DFT results

| Crystal | Space group | System | Functional | Remark | Result | lab value |
|---|---|---|---|---|---|---|
| C$_4$H$_{12}$Cl$_2$PtS$_2$ | P2$_1$/c | pressurized to 1 GPa | HSE06+D3 | - | lattice constant a 8.158 Å; lattice constant b 5.838 Å; lattice constant c 10.98 Å; density 2.846 g/cm³; mean distance to the nearest neighbour 1.326 Å; shortest distance from C to its first shell of neighbours 1.086 Å | C4H12Cl2PtS2 (P21/c): a = 8.464 Å (single crystal, 295 K, single-crystal X-ray diffraction, on the paper's own axes) |
| ordered Hg$_{0.4}$Mg$_{0.6}$Se$_{0.6}$Te$_{0.4}$ | Cm | - | HSE06 hybrid DFT | - | formation energy -0.85 eV/atom | - |
| ordered Ga$_{0.25}$Al$_{0.75}$P$_{0.5}$Sb$_{0.5}$ | Amm2 | [001] axis strained uniaxially by -2% | PET-MAD-S 1.6 (machine-learned potential) | - | volume 24.4 Å³/atom | - |
| COSe | R3m | +1.5% biaxial strain in the (10-10) plane | GLLB-SC | doubtful | hole mass (harmonic mean over directions) 3.022 m_e | - |
| Bi$_2$Sc$_3$VZr$_3$ | P-62m | - | AM05 | - | theoretical band gap 0.00 eV | - |
| V3Zn | Pm-3m | - | r2SCAN meta-GGA | - | density 6.745 g/cm³; mean distance to the nearest neighbour 2.668 Å; lattice constant a 3.773 Å; mean distance from the Zn site to its 12 nearest neighbours 2.668 Å | - |
| cubic perovskite lead metastannate | - | - | r2SCAN+rVV10 | - | electron effective mass 0.27 m_e | - |
| VTe2 | P63mc | +2.25% biaxial strain in the (0001) plane | HSE06 hybrid DFT | - | largest spin moment on one atom 1.810 μB | - |
| BaGaPd$_2$ | Pmmn | - | r2SCAN meta-GGA | - | formation energy -0.74 eV/atom | - |
| Fe$_2$MnNi$_2$Pt | P4mm | - | MACE-MPA-0 (machine-learned potential) | - | shear modulus (Hill average) 79.26 GPa; Young's modulus (Hill average) 205.3 GPa; elastic constant C11 263.5 GPa; elastic constant C12 63.47 GPa; elastic constant C13 155.6 GPa; elastic constant C33 262.0 GPa | - |
| NiFe2Se4 | C2/m | -0.75% biaxial strain in the (001) plane | PBEsol+DMFT | - | largest lasting moment of a d shell in the paramagnet 1.946 μB; largest instantaneous moment of a d shell 2.470 μB; mass enhancement of the quasiparticles 3.661 | - |
| In6P2AsSb3 | P3m1 | - | r2SCAN meta-GGA | - | elastic constant C44 20.64 GPa; Poisson's ratio (Hill average) 0.296; Vickers hardness (empirical estimate) 3.658 GPa; longitudinal speed of sound in a polycrystal 3.953 km/s; transverse speed of sound in a polycrystal 2.129 km/s; elastic Debye temperature 225.6 K | - |